C10H16CoO10 (P-1): calculated and measured properties

### Volume
| source | value | notes |
|---|---|---|
| lab | 8.99 Å³/atom | 293 K, diffraction |
| r2SCAN+U+rVV10 | 8.42 Å³/atom | calculated |